Simulation summary

rocksalt EuS (Fm-3m, No. 225) by r2SCAN+rVV10, Reuss's bound at 300 K -> bulk modulus 55 GPa; vs measured: bulk modulus 61 GPa (cubic)
CsLaP4O12 (P2_1, No. 4) by GGA-PBE -> energy of formation -2.47 eV/atom
zabuyelite (Li2CO3) by r²SCAN -> lattice constant a 8.311 Å, lattice constant b 4.971 Å, lattice constant c 6.130 Å, cell angle β 114.10 degrees; vs measured: a = 8.361, b = 4.977, c = 6.196 Å (298 K, neutron powder diffraction, on the paper's own axes)
chlorargyrite (AgCl) by r²SCAN -> cohesive energy 2.71 eV per atom; vs measured: cohesive energy 533.3 kJ/mol (enthalpy of atomisation at 298.15 K)